Calculated properties

Compound & Symmetry & Case & Theory & Remark & Result & experimental value \\
\hline
Rb2Mg3H8 & R-3m & - & r²SCAN & the crystal is unstable & H$_{2}$ release energy 0.14 eV per molecule & - \\
MnGa$_{2}$ & No. 123 & (100) surface & r²SCAN & - & surface energy per unit area 1.15 J/m2 & - \\
Ti2NbSi & P42/n & (001) surface & GGA-PBEsol & - & E$_{vac}$ − E$_{F}$ 4.17 eV & - \\
PdAl$_{2}$ & No. 225 & - & r²SCAN & - & magnetization M 0.00 μB per atom & - \\
Ca$_{3}$LaNi$_{2}$ & No. 12 & - & r²SCAN & - & magnetization M 0.00 μB per atom & - \\
calcite-type scandium borate & - & - & r2SCAN+rVV10 & - & bulk modulus 181 GPa & bulk modulus 166 GPa (synchrotron powder XRD in a diamond anvil cell at room temperature) \\
ordered FeGa$_{0.25}$Al$_{0.75}$ & No. 47 & - & r²SCAN & - & magnetization M 0.00 μB per atom & - \\
MgV$_{4}$O$_{10}$ & No. 4 & - & r2SCAN+U & - & maximum on-site magnetic moment 0.67 μ_B; saturation magnetization 0.00 T & - \\
SiSeS & P21/c & - & r2SCAN+rVV10 & - & modulus of rigidity (G) 9 GPa; modulus of elasticity 24 GPa & - \\
Ba3PdIn2 & Pnma & - & r²SCAN & - & bulk modulus 23 GPa & - \\
Cu$_{3}$AsTe$_{4}$ & No. 121 & (111) surface & r²SCAN & - & surface energy per unit area 0.33 J/m2 & - \\
FeSi-type ruthenium monosilicide & No. 198 & - & r²SCAN & - & E$_{f}$ -0.65 eV atom⁻¹ & RuSi (phase not stated): formation enthalpy -67 kJ/mol (298 K) \\
KNbS2 & P63/mmc & - & HSE & - & calculated band gap E$_{g}$ 1.29 eV & - \\
LiMnIrH$_{6}$ & No. 216 & - & r²SCAN & - & atomic volume 8.0 A^3/atom & - \\
MnSn & P6/mmm & - & r²SCAN & - & magnetization M 0.00 μB per atom & - \\
thallium magnesium fluoride fluoroperovskite & - & - & AFQMC on cohesion (with the RPA's size correction) & - & cohesive energy from auxiliary-field quantum Monte Carlo 4.336 eV atom⁻¹; relative correlation contribution to the cohesive energy 30 % & - \\